DFT results

With DFT (PBE), we obtain for ordered Cd0.25Zn0.75S0.5Se0.5 in P3m1 (remark: doubtful) a static k value of 10.7.

With revPBE+SOC, we obtain for a sheet of GeS (+1.5% uniaxial strain along a shortest lattice vector) an EA of 3.20 eV.

Calculations on Sn3C2Ge in Pm with DFT (PBEsol) yield a density of states N(E) averaged over approximately E_F ± 0.4 eV of 0.109 states/eV per atom.

Calculations on KH2PO3Te in Cm (under uniaxial strain of -1.2% in the [010] direction) with r2SCAN meta-GGA yield an average volume per atom of 16.4 Å^3/atom.

Calculations on tetragonal WO3 in P4/ncc (biaxially strained by +3.6% in the (001) plane) with r2SCAN meta-GGA yield an a-axis lattice constant of 5.408 Å, a unit-cell edge length c of 7.804 Å, a mass per unit volume of 6.746 g/cm3, an avg. NN distance r_NN of 1.838 Å, a shortest W–neighbor distance in the first coordination shell of 1.752 Å and a maximum first-shell W–neighbour separation r_max of 1.924 Å. As measured, unstrained WO3 (P21/c) has a density of 7.27 g/cm³. As measured, unstrained WO3 (P4/ncc) has a = 5.288, c = 7.863 Å (diffraction).

Calculations on ordered Sn0.25Ge0.75 in P-4m2 (biaxially strained by +2% in the (100) plane) with DFT-LDA yield an average volume per atom of 25.3 Å^3/atom.

With r2SCAN meta-GGA, we obtain for 3C-SiC an average volume per atom of 10.3 Å^3/atom. In the lab, it shows a volume of 10.35 Å³/atom (diffraction).

Calculations on NbMn2 in P6_3/mmc (-1.5% [11-20] uniaxial strain, lateral dimensions fixed) with MACE-MPA-0 (machine-learned potential) yield an E_strain of 2.585 meV/atom and a uniaxial tensile stress (negative in compression) of -4.301 GPa.